First-principles data

* triclinic C10H9N3 in P-1, pressurized to 1.5 GPa: rVV10 atomic volume 8.9 A^3/atom; vs experimental value: C10H9N3 (P-1) at ambient pressure: volume = 10.40 Å³/atom (200 K, diffraction)
* orthorhombic Cu4LiMn7 in Pmm2: DFT (PBEsol) (remark: doubtful) atomic volume 11.2 A^3/atom